- Ba2Ag (P31m), V_Ba⁰ defect (4-fold site), 27-atom simulation cell, Ba-rich chemical potentials: LDA (remark: doubtful: it includes the strain energy of another functional's geometry) formation energy E_f 1.57 eV
- Zr6AlC4 (P21/m), neutral C vacancy (site 1 of 2), 44-atom cell, from the pure elements: HSE06 (remark: doubtful: it includes the strain energy of another functional's geometry) formation energy E_f 2.38 eV
- Zr2Ta3Si4 (P21/c), (010)-oriented surface, 13.6 Å thick film: vdW-DF3-opt1 density of electronic states g(E) within roughly 0.2 eV on either side of the Fermi level 0.496 states/eV per atom
- 1T-titanium disulfide, Ce_Ti defect, substituted fraction x = 1/9: r2SCAN+D3(BJ) theoretical largest gap near EF 0.524 eV, theoretical energy gap between occupied and unoccupied states 0.524 eV [observed: TiS2 (P-3m1): band gap 0.3 eV (give or take 0.1, an indirect gap, at an unstated temperature, by angle-resolved photoemission, on a nearly stoichiometric sample)]